[PET-OMat-S (machine-learned potential)] LaGe5 (Immm, no. 71), +1.5% (100) biaxial strain: energy relative to the unstrained cell = 3.240 meV/atom, mean in-plane stress, positive in tension = 1.643 GPa
[SCAN+rVV10] AgCuF6 (P312), +3.6% shear strain between [11-20] and [1-100]: largest spin moment on one atom = 1.067 μB
[r2SCAN] Sc2C (R-3m): elastic Debye temperature = 510.1 K
[r2SCAN] zircon-type ScVO4 (I41/amd) (remark: without LO-TO splitting): highest zone-center phonon = 939 cm-1 [observed: highest zone-centre phonon = 914.2 cm⁻¹ (powder, Raman)]
[PBEsol+D3(BJ)] 1T-SnSe2 (P-3m1): median energy of the optical transitions = 2.884 eV
[SG4] ordered PtS0.5Se0.5 (P-4m2, no. 115), -2% [110] uniaxial strain (remark: without LO-TO splitting): highest zone-center phonon = 434 cm-1
[PBEsol] BeAg2TiSe4 (I-4, no. 82), P = 3 GPa (remark: without LO-TO splitting): highest zone-center phonon = 495 cm-1
[PBEsol] Ag2AlBS4 (I-4, no. 82), (001) biaxial strain, ε∥ = +1.5%, ε⊥ = 0: energy relative to the unstrained cell = 4.688 meV/atom, mean in-plane stress, positive in tension = 2.667 GPa
[PET-OMAD-S (machine-learned potential)] LaYSc2Au4Si4 (C2/m, no. 12): lowest optical phonon at the zone centre (negative if imaginary) = -79.30 cm⁻¹
[PET-MAD-S 1.6 (machine-learned potential)] ordered Ge0.25Si0.75 (P-4m2, no. 115), P = 0.5 GPa: mean lattice thermal conductivity at 300 K = 86.09 W/(m K), lattice thermal conductivity across the c axis at 300 K = 92.16 W/(m K), lattice thermal conductivity along the c axis at 300 K = 73.94 W/(m K), mean lattice thermal conductivity at 300 K with a single isotope of each element = 96.15 W/(m K) [observed: Ge0.25Si0.75 (alloy, amorphous): thermal conductivity = 0.76 W/(m K) (298 K, sputtered film, out-of-plane), thermal conductivity = 0.76 W/(m K) (film, differential 3-omega)]
[r2SCAN] Ta2CTe2 (R-3m, no. 166), same cell size and shape as Ta2CSe2: density of states within about 0.2 eV of the Fermi level = 0.177 states/eV per atom
[r2SCAN+D4] CaIn2O4 (Cmcm, no. 63), +1% (100) biaxial strain: volume = 12.7 Å³/atom
[rVV10] Mo3S4Se2 (P3m1, no. 156): density of states within about 0.2 eV of the Fermi level = 0.490 states/eV per atom
[rVV10] HfMoS3Te (P3m1, no. 156), P = 4 GPa: lowest optical phonon at the zone centre (negative if imaginary) = 30.07 cm⁻¹
[PBEsol] Ga3AlSbP3 (Pm): transverse speed of sound in a polycrystal = 3.173 km/s, elastic Debye temperature = 374.3 K
[MS-B86bl] PdAuAgIn (Pmmm): formation energy = -0.29 eV/atom